We ran G₀W₀@r2SCAN on Bi3SbO7 in P-1 and found that its calculated G₀W₀ gap is 3.85 eV. In the lab, it shows a band gap of 2.71 eV (powder, UV-vis diffuse reflectance).

When the nickel zinc boride Ni₆Zn₂B in #225 is calculated with PBEsol, the average surface energy of the equilibrium crystal shape is 2.275 J m-2, the relative area of the most exposed facet family in the Wulff construction is 41 %, the flatness of the Wulff polyhedron is 1, the degree of elongation of the equilibrium particle shape is 1, the sphericity of the equilibrium crystal shape is 0.96 and the ΔE_f (5 nm particle) is -0.046 eV per atom.

We ran r2SCAN on a (101̄0)-oriented surface of TaRu₃ intermetallic in #194 and found that its E_vac − E_F is 4.7 eV.

We ran HSE06+D3 on Cu2MgSiS4 in Pmn21 and found that its calculated E_g (direct) is 3.25 eV, its D_calc is 3.52 g/cm3 and its E_hull (compound itself excluded from the hull) is 2 meV per atom. In the lab, Cu2MgSiS4 (Pmn21) shows a band gap of 3.2 eV (orthorhombic) and a density of 3.392 g/cm³ (orthorhombic, from X-ray cell).

We ran r2SCAN on Hf3TiN in C2/m and found that its D_calc is 11.35 g/cm3, its E_hull (compound itself excluded from the hull) is 54 meV per atom, its E_coh per atom is 6.53 eV per atom and its D(E_F) is 0.47 per eV per atom.

When Ag₁₆Ge₇Hg₈IrS₃₂ in #1 is calculated with r2SCAN, the total magnetic moment per atom is 0.0 μB per atom.

When Tm4N3Se in R-3m (ion: Cu, by: interstitial, directions: 1) is calculated with HSE06 (on a learned potential's structures, which DFT didn't relax again where its forces were small, with any size correction from that potential's own relaxations, and in HSE06's lattice), the HSE06-calculated migration energy E_m of Cu_i along the easiest route is 1.149 eV.

We ran HSE06 on chalcopyrite AuInSe₂ and found that its calculated energy band gap is 0.0 eV.